DFT results

trigonal ordered GaSe₀.₆₂₅S₀.₃₇₅ (space group P3m1, #156), +2% biaxial strain in (0001), no Poisson relaxation by GLLB-SC → theoretical smallest direct gap 1.667 eV
monoclinic Hf₃O₁₈Si₃Y₄ (space group Cm, #8), lattice fixed to that of Y₄Hf₃Ti₃O₁₈ by vdW-DF3-opt1 → theoretical smallest direct gap 3.539 eV
rhombohedral indium telluride In₇Te₁₀ (space group R32, #155), pressure: 4.5 GPa by HSE → theoretical smallest direct gap 1.694 eV
tetragonal O₆SeY₂ (space group I4̄2m, #121), biaxially strained by -1% in the (110) plane by AM05 → theoretical smallest direct gap 3.916 eV
rhombohedral ordered Hg₀.₂₅Cd₀.₇₅S (space group R3m, #160) by LMBJ → theoretical smallest direct gap 1.766 eV
triclinic Bi₅O₁₄Sb₃ (space group P1̄, #2) by r2SCAN0 → theoretical smallest direct gap 3.125 eV
monoclinic Bi₂CuFS₃ (space group P2₁/m, #11), +2% axial strain along [010] at fixed cross-section by HSE → theoretical smallest direct gap 0.838 eV
monoclinic ordered Cd₀.₂₅Zn₀.₇₅S₀.₇₅Se₀.₂₅ (space group Cm, #8), lattice fixed to that of MgZn₃S₃Se by HSE → theoretical smallest direct gap 2.741 eV
C6H3F3 (space group C2/c) by vdW-DF3-opt2 → theoretical smallest direct gap 4.535 eV
monoclinic C₁₀H₈N₆ (space group P2₁, #4) by HSE06+D3 → theoretical smallest direct gap 4.971 eV
monoclinic potassium zinc iodide KZn₂I₅ (space group C2, #5) by HSE → theoretical smallest direct gap 3.980 eV, hole mass (harmonic mean over directions) 0.957 m_e
monoclinic Se (space group C2/c, #15) by r2SCAN+D3(BJ) → theoretical smallest direct gap 0.761 eV [measured: Se (P3221): smallest direct gap 1.95 eV (at an unstated temperature)]
triclinic C₃H₆Cl₆Si₃ (space group P1̄, #2) by DD-RSH-CAM → theoretical smallest direct gap 8.924 eV
Fr3RbBrCl3 (space group Amm2) by HSE → theoretical smallest direct gap 5.317 eV, median energy of the optical transitions 11.66 eV
beta-InSe, under +2.25% shear between [112̄0] and [11̄00] by rev-vdW-DF2 → theoretical smallest direct gap 0.224 eV [measured: InSe (P63/mmc): band gap 1.34 eV (as the energy of the lowest free exciton, at 17 K, by optical absorption, on a single crystal)]
UCu2P2O10 (space group C2/m), +3% biaxial strain in the (010) plane, other dimensions held by HSE → theoretical smallest direct gap 3.746 eV, largest spin moment on one atom 0.787 μB